{"compound": "bcc Cs", "method": "RPBE", "magnetization M [μ_B/atom]": 0.00}
{"compound": "barringerite (Fe2P)", "method": "revPBE", "magnetization M [μ_B/atom]": 1.00, "lab value": "saturation moment per atom = 0.98 μB (hexagonal)"}
{"compound": "double perovskite TaYbBa2O6", "method": "PBEsol+U", "remark": "of the electrons alone, at long wavelengths, on the crystal relaxed again in that, with a U of 5.4 eV on Yb", "RI": 2.19, "double refraction": 0.000}
{"compound": "orthorhombic VAg2I3O11", "space_group": "Pbca", "method": "B3LYP", "theoretical direct band gap [eV]": 3.03}
{"compound": "beta-FeB", "space_group": "Pnma", "method": "RPBE", "incompressibility [GPa]": 265, "lab value": "bulk modulus = 248 GPa (powder, X-ray diffraction in a diamond anvil cell to 24 GPa)"}
{"compound": "cadmoselite (CdSe)", "method": "BLYP", "remark": "of the electrons alone, at long wavelengths", "RI": 2.94, "double refraction": 1.99e-05, "lab value": "refractive index = 2.4 (at 4300 nm), size of the birefringence = 0.019 (wurtzite, single crystal)"}
{"compound": "tetragonal La5Si3", "space_group": "I4/mcm", "method": "PBE", "E_form [eV/atom]": -0.60}
{"compound": "Na2CdGe2S6", "space_group": "Cc", "method": "PBE", "theoretical direct band gap [eV]": 2.20}
{"compound": "sursassite (Mn2Al3Si3O14H3)", "method": "MS2", "remark": "in its own antiferromagnetic order", "magnetization M [μ_B/atom]": 0.00}
{"compound": "sillenite TiBi12O20", "method": "r²SCAN0", "lattice constant a [Å]": 10.165, "lab value": "a = 10.176 Å (γ, bcc sillenite)"}
{"compound": "tetragonal TlS", "space_group": "I4/mcm", "method": "MS2", "theoretical direct band gap [eV]": 1.09, "lab value": "TlS (TlS II, α-NaFeO2 type, R-3m): optical gap = 1.0 eV (298 K, high-pressure phase retained at ambient pressure, uncertainty 0.1 eV, optical absorption)"}
{"compound": "RbAuCl4", "space_group": "C2/c", "system": "on the r2SCAN+rVV10 structure", "method": "DD-RSH-CAM with spin-orbit coupling", "theoretical band gap [eV]": 4.85, "lab value": "optical gap = 2.37 eV (layered ABX4 type, monoclinic, powder absorption spectroscopy)"}